Calculated properties

We ran r2SCAN meta-GGA on Sc6O5(10-1) [C2/m] and found that its adsorption energy of intact CH4 (r²SCAN) is -0.17 eV.
When BaSm2Se4 [Pnma] is calculated with r2SCAN+rVV10, the formation enthalpy is -2.3 eV/atom.
When Li2OsO4 [P-1] is calculated with r2SCAN+rVV10, the crystal density is 6.18 g cm⁻³, the energy above the convex hull of competing phases is 23 meV per atom and the crystal binding energy relative to isolated atoms is 4.97 eV/atom.
We ran the study of doping limits (r2SCAN, against HSE06's band edges) on GeSi2O6 [C2/c] and found that its EC − EF at the n-type doping limit is 0.38 eV and its p-type dopability limit above the valence band edge is 0.62 eV.
When SrPdIn2(110) [Cmcm] is calculated with PET-MAD, on structures that it relaxed and DFT didn't (remark: on (110), next to In and Pd), the H2 dissociation final-state energy EFS (adjacent fragments, ML potential energies and geometries) is -0.21 eV.
We ran r2SCAN+rVV10 on Ca2Bi [I4/mmm] and found that its V/N is 33 Å3/atom. As measured, it has a volume of 30.71 Å³/atom (diffraction).
When CaMg4Ga2 [P42/mnm] is calculated with r2SCAN meta-GGA, the calculated bandgap is 0.0 eV.
When GeSi31O64 [C2] is calculated with r2SCAN meta-GGA, the magnetic moment is 0.0 μ_B/atom.
When Cr on the In site (CrIn) in BaIn2Se4 [Fddd] is calculated with the study of a defect (r2SCAN+rVV10, against HSE06's band edges), the defect formation energy (DFE) with EF at the center of the band gap, under defect-favoring growth conditions is 0.95 eV.
We ran GGA-PBEsol on YZrN2 [R-3m] and found that its bulk modulus B0 is 220 GPa.
When the (100) surface of Ca2Sb2O5 [P21/m] is calculated with r2SCAN meta-GGA, the IP is 5.1 eV.
When a neutral missing Ti atom (VTi) in KFeTi3O8 [Cm] (at the Ti-rich extreme) is calculated with r2SCAN+U, the formation energy E_f is 12.7 eV.